DFT results

B1 scandium nitride by DFT-PBEsol => lattice constant a 4.473 Å, density 4.377 g/cm³, mean distance to the nearest neighbour 2.236 Å, shortest distance from Sc to its first shell of neighbours 2.236 Å, longest distance from Sc to its first shell of neighbours 2.236 Å; vs experiment: a = 4.501 Å (rock-salt, relaxed), density = 4.2 g/cm³
hafnium magnesium boride Hf2MgB6 (R-3m) by PET-OMAD-S (machine-learned potential) => bulk modulus 206 GPa
D022 tantalum trialuminide (I4/mmm) by PET-OMAD-S (machine-learned potential) => bulk modulus 123 GPa
MgZn2Te3 (P3m1), on the lattice of MgCd2Te3 by DFT-r2SCAN => hole mass (harmonic mean over directions) 0.269 m_e
zirconium ruthenium nitride Zr2RuN (P63/mmc) by DFT-r2SCAN => lowest optical phonon at the zone centre (negative if imaginary) 50.52 cm⁻¹
magnesium cadmium sulfide MgCdS2 (P3m1) by PET-OMAD-S (machine-learned potential) => shear modulus (Hill average) 16.27 GPa, Young's modulus (Hill average) 44.60 GPa, elastic constant C11 80.14 GPa, elastic constant C12 49.67 GPa, elastic constant C13 42.47 GPa, elastic constant C33 86.64 GPa
orthorhombic molybdenum monoboride by DFT (LDA) => volume 10 Å³/atom; vs experiment: MoB (I41/amd): volume = 10.23 Å³/atom (diffraction)
half-Heusler lithium zinc phosphide by DFT-PBEsol => volume 15 Å³/atom; vs experiment: volume = 16.08 Å³/atom (diffraction)
CdTe (cadmium telluride), uniaxial [111] strain of -1% by revTPSS => mean electron effective mass 0.07 m_e; vs experiment: unstrained CdTe (zincblende, F-43m): electron mass = 0.1 m_e
Al4P3As (R3m) by DFT-HSE06 => calculated band gap 2.0 eV
Mg5Al3 intermetallic (Amm2) by PET-OMAD-S (machine-learned potential) => volume 20 Å³/atom
GaAs (gallium arsenide), [110], [001] shear strain component = +1.5% by PBE+D3 (remark: doubtful: the gap is so narrow that the bands may be inverted) => hole mass (harmonic mean over directions) 0.044 m_e; vs experiment: unstrained GaAs (F-43m): hole mass = 0.5 m_e (298 K)
chalcopyrite lithium gallium telluride, under 0.5 GPa pressure by DFT-PBEsol => change in volume -1.610 %
zircon-type LuPO4 (I41/amd) by DFT-PBEsol => mean electron effective mass 0.46 m_e
LaIn intermetallic (Pm-3m), using the YIn cell parameters by PET-OMAD-S (machine-learned potential) => elastic constant C11 70.63 GPa, elastic constant C12 101.7 GPa, elastic constant C44 50.92 GPa
Ga4As3P (P-43m) by DFT (LDA) => volume 21 Å³/atom
WC-type niobium nitride, +2% equibiaxial strain in (11-20) by DFT-PBE => volume 11 Å³/atom; vs experiment: unstrained NbN (P-6m2): volume = 10.44 Å³/atom (diffraction)
indium aluminum phosphide In2AlP3 (I-4m2) by PBE+D3(BJ) => volume 24 Å³/atom
Ba2ClF3 (Pn-3m) by DFT (LDA) (remark: doubtful) => hole mass (harmonic mean over directions) 2.461 m_e
cubic niobium monocarbide by DFT-r2SCAN => density of states within about 0.2 eV of the Fermi level 0.354 states/eV per atom, mean Fermi velocity 8.451 10⁵ m/s
Li2RhAl intermetallic (F-43m), using the Li2RhGa cell parameters by vdW-DF-cx => calculated band gap 0.0 eV
Heusler ScPd2Al by rev-vdW-DF2 => density of states within about 0.2 eV of the Fermi level 0.485 states/eV per atom, mean Fermi velocity 6.318 10⁵ m/s
GaBAs2 (P-4m2), +2.4% biaxial strain in the (001) plane, other dimensions held by DFT (LDA) => energy relative to the unstrained cell 13.83 meV/atom, mean in-plane stress, positive in tension 5.051 GPa
rutile HfO2 (P42/mnm) by DFT-PBE => calculated smallest direct gap 3.895 eV; vs experiment: HfO2 (phase not stated): smallest direct gap = 5.9 eV
TiNb2CN2 (I4/mmm) by PET-MAD-S 1.6 (machine-learned potential) => formation energy -1.2 eV/atom
MgO (magnesium oxide) by PBE+D3 => formation energy -2.8 eV/atom; vs experiment: formation enthalpy = -601.7 kJ/mol (periclase, 298 K, coarse crystals)
zincblende zinc oxide, biaxially strained by +2.25% in the (001) plane, cell otherwise fixed by DFT-HSE06 => calculated band gap 2.3 eV; vs experiment: unstrained ZnO (zinc blende, F-43m): band gap = 3.27 eV
cubic lithium antimonide, +1.6% equibiaxial strain in (001) by GW (G0W0@LDA) => calculated band gap 1.2 eV; vs experiment: unstrained Li3Sb (β, Fm-3m): band gap = 1.25 eV
AuIn2 intermetallic (Fm-3m), uniaxial [001] strain of +0.5% by DFT-PBE => volume 25 Å³/atom; vs experiment: unstrained AuIn2 (Fm-3m): volume = 22.91 Å³/atom (diffraction)
tin germanide SnGe (F-43m), -0.8% equibiaxial strain in (001) by DFT-PBEsol => density of states within about 0.2 eV of the Fermi level 0.043 states/eV per atom, shear modulus (Hill average) 30.92 GPa, Young's modulus (Hill average) 78.18 GPa, energy relative to the unstrained cell 1.160 meV/atom, mean in-plane stress, positive in tension -0.751 GPa, Poisson's ratio (Hill average) 0.264
YScGaN3 (P3m1), -2.25% biaxial strain in the (0001) plane by PBEsol0 => calculated smallest direct gap 3.431 eV
ScGaN2 (P-4m2), on the lattice of InGaN2 by DFT-PBEsol => mean distance to the nearest neighbour 2.041 Å, mean distance from the Sc site to its 4 nearest neighbours 2.104 Å